Computed values

In the lab, Yb5Si3 (P63/mcm) shows a formation enthalpy of -386.4 kJ/mol (298 K, Knudsen effusion mass spectrometry and weight loss). At the PET-OMat-S (machine-learned potential) level, hexagonal Yb5Si3 (space group P6_3/mcm) shows a formation energy of -0.7 eV per atom.
At the HSE06 level, tetragonal Pt4Cu5 (space group I4/mmm) (remark: doubtful: it includes the strain energy of another functional's geometry) shows a formation energy of -0.2 eV per atom.
According to r²SCAN, orthorhombic Sc4Zn6SiGe (space group Fmm2) has a formation energy of -0.5 eV per atom.
According to PBEsol, monoclinic Sn2Ge4Te5S (space group Pm) has a formation energy of -0.1 eV per atom.
According to HSE06, SnGe5C2 (space group Pmm2) (remark: doubtful: it includes the strain energy of another functional's geometry) has a formation energy of 0.6 eV per atom.
According to BEEF-vdW, cubic RhPSe (space group P2_13) has a formation energy of -0.6 eV per atom.
According to LDA, orthorhombic Ba2PbF6 (space group Immm) (remark: doubtful: it includes the strain energy of another functional's geometry) has a formation energy of -3.7 eV per atom.
According to r²SCAN+D3(BJ), monoclinic ordered Si0.25Ge0.75S (space group C2) has a formation energy of -0.4 eV per atom.
At the r²SCAN level, trigonal Co7Ni2 (space group P-31m) shows a formation energy of 0.0 eV per atom.
According to PET-MAD-S 1.6 (machine-learned potential), cubic AuBiAs (space group P2_13) has a formation energy of 0.0 eV per atom.
At the HSE06+D3(BJ) level, rhombohedral Nb2CSe2 (space group R-3m) (remark: doubtful: it includes the strain energy of another functional's geometry) shows a formation energy of -0.9 eV per atom.
At the PBEsol level, trigonal WTiSiC3 (space group P3m1) shows a formation energy of 0.1 eV per atom.
At the r²SCAN level, orthorhombic Pd6Au5In (space group Immm) shows a formation energy of -0.2 eV per atom.
At the PET-OMat-S (machine-learned potential) level, orthorhombic Rh5Ge2Si (space group Pbam) shows a formation energy of -0.6 eV per atom.
According to PET-OMat-S (machine-learned potential), Co2Pt2Ni5 (space group C2/m) has a formation energy of 0.0 eV per atom.
According to r²SCAN+rVV10, tetragonal GaMoO4F (space group P4/nmm) (remark: doubtful: it includes the strain energy of another functional's geometry) has a formation energy of -2.3 eV per atom.
At the N12 level, Pd7Sn8 (space group P2/m) (remark: doubtful: it includes the strain energy of another functional's geometry) shows a formation energy of -0.6 eV per atom.
At the AM05 level, rhombohedral HfZrNbN2 (space group R3m) (remark: doubtful: it includes the strain energy of another functional's geometry) shows a formation energy of -1.6 eV per atom.
At the SevenNet-0+D3(BJ) (machine-learned potential) level, Mg2GeO4 (space group Fd-3m) shows a formation energy of -2.5 eV per atom.
At the PET-MAD-S 1.6 (machine-learned potential) level, Zr2V3Ir (space group R-3m) shows a formation energy of -0.4 eV per atom.
At the r²SCAN+D3(BJ) level, Mg3CuO4 (space group Pm-3m) (remark: doubtful: it includes the strain energy of another functional's geometry) shows a formation energy of -2.5 eV per atom.
At the vdW-DF2 level, orthorhombic TiNbCo2Cu (space group Pmc2_1) (remark: doubtful: it includes the strain energy of another functional's geometry) shows a formation energy of -0.1 eV per atom.
At the BEEF-vdW level, tetragonal Sr4PbSe5 (space group I4/m) (remark: doubtful: it includes the strain energy of another functional's geometry) shows a formation energy of -1.8 eV per atom.
At the PBEsol level, Zr4NiZn3 (space group P4/mmm) shows a formation energy of -0.3 eV per atom.